First-principles data

tetragonal InTe [I4/mcm]
functional: DFT (LDA)
remark: without LO-TO splitting
ω_max(Γ): 187 cm^-1

α-aluminum hydride
functional: DFT-PBE
remark: without LO-TO splitting
ω_max(Γ): 1984 cm^-1

tausonite (strontium titanate)
functional: DFT-PBEsol
remark: without LO-TO splitting
ω_max(Γ): 534 cm^-1
expt.: highest zone-centre phonon = 546 cm⁻¹ (cubic perovskite, earlier experimental reports)

Ti4In2CO [P-3m1]
functional: MACE-MPA-0 (machine-learned potential)
remark: without LO-TO splitting
ω_max(Γ): 520 cm^-1

Sn2PtS4Se2, freestanding sheet, -0.8% equibiaxial in-plane strain
functional: DFT-PBE
remark: without LO-TO splitting
ω_max(Γ): 318 cm^-1

tantalum diselenide (TaSe2), freestanding sheet, -1% equibiaxial in-plane strain
functional: DFT-PBEsol
remark: without LO-TO splitting
ω_max(Γ): 266 cm^-1

PbCdS2 [R-3m], with the lattice vectors of PbCdSe2
functional: DFT (LDA)
remark: without LO-TO splitting
ω_max(Γ): 221 cm^-1

InAlAsSb [P3m1], +1.5% biaxial strain parallel to (10-10), zero out-of-plane strain
functional: SevenNet-0 (machine-learned potential)
remark: without LO-TO splitting
ω_max(Γ): 287 cm^-1

BiAlSe3 [R3c]
functional: MACE-MPA-0 (machine-learned potential)
remark: without LO-TO splitting
ω_max(Γ): 239 cm^-1

MgCd2HgTe4 [Cm]
functional: DFT-PBE
remark: without LO-TO splitting
ω_max(Γ): 245 cm^-1

HgZnSSe [R3m]
functional: Stillinger-Weber (force field)
remark: without LO-TO splitting
ω_max(Γ): 425 cm^-1

MnZnTe2 [P-6m2]
functional: MACE-MPA-0 (machine-learned potential)
remark: without LO-TO splitting
ω_max(Γ): 182 cm^-1

ordered W0.5Mo0.5Se2 [P-6m2], biaxial ε∥ = +1.2%, (0001) plane
functional: GFN1-xTB (tight binding)
remark: without LO-TO splitting
ω_max(Γ): 300 cm^-1

GaB2As3 [Imm2], biaxial ε∥ = +1%, (001) plane
functional: DFT (r2SCAN)
remark: without LO-TO splitting
ω_max(Γ): 637 cm^-1

TiAlC2 [P4/mmm]
functional: DFT-PBEsol
remark: without LO-TO splitting
ω_max(Γ): 599 cm^-1

alpha-molybdenum diboride, [0001]–[11-20] shear strain: +1.5%
functional: DFT-PBEsol
remark: doubtful: differences from other cells or methods may come from unequal k-meshes, smearings or other settings; without LO-TO splitting
ω_max(Γ): 851 cm^-1

hcp cobalt, biaxial ε∥ = +1.6%, (0001) plane
functional: MEAM (force field)
remark: without LO-TO splitting
ω_max(Γ): 268 cm^-1

NaCl-type zirconium monophosphide, at 5 GPa
functional: DFT-PBEsol
remark: without LO-TO splitting
ω_max(Γ): 354 cm^-1

In2CS [P3m1]
functional: PET-OMAD-S (machine-learned potential)
remark: without LO-TO splitting
ω_max(Γ): 523 cm^-1

4H-copper [P63/mmc], ε = +1.5% along [11-20], all other strain components zero
functional: PET-OMat-S (machine-learned potential)
remark: without LO-TO splitting
ω_max(Γ): 240 cm^-1

In5GaP6 [P3m1]
functional: GFN1-xTB (tight binding)
remark: without LO-TO splitting
ω_max(Γ): 364 cm^-1

ordered Hf0.2Zr0.8O2 [R-3m]
functional: DFT-PBEsol
remark: without LO-TO splitting
ω_max(Γ): 634 cm^-1

MoTe2, sheet, +1.2% uniaxial strain along a shortest lattice vector
functional: Stillinger-Weber (force field)
remark: without LO-TO splitting
ω_max(Γ): 331 cm^-1

VTa3Si4 [Pmm2]
functional: PET-OMAD-S (machine-learned potential)
remark: without LO-TO splitting
ω_max(Γ): 414 cm^-1

CuPtMn2 [F-43m]
functional: MACE-MPA-0 (machine-learned potential)
remark: not the ground state; without LO-TO splitting
ω_max(Γ): 204 cm^-1

CaHfMoO6 [F-43m]
functional: PET-MAD-S 1.6 (machine-learned potential)
remark: without LO-TO splitting
ω_max(Γ): 958 cm^-1

B2 TiRu, biaxial ε∥ = -1.6%, (110) plane
functional: SevenNet-l3i5 (machine-learned potential)
remark: without LO-TO splitting
ω_max(Γ): 182 cm^-1

L12 Pd3Sn [Pm-3m]
functional: DFT-PBE
remark: without LO-TO splitting
ω_max(Γ): 190 cm^-1

RhCuAl2 [P4/mmm]
functional: DFT-PBE
remark: without LO-TO splitting
ω_max(Γ): 353 cm^-1

MgCoO2 [P3m1]
functional: rigid-ion Morse (force field)
remark: not the ground state; without LO-TO splitting
ω_max(Γ): 643 cm^-1

ordered Ge0.125Si0.875 [Pm]
functional: Tersoff (force field)
remark: without LO-TO splitting
ω_max(Γ): 530 cm^-1

TiCu2Al [P4mm]
functional: EAM (force field)
remark: doubtful: it relaxed to a cell whose proportions differ from the given one's by over 8%; without LO-TO splitting
ω_max(Γ): 263 cm^-1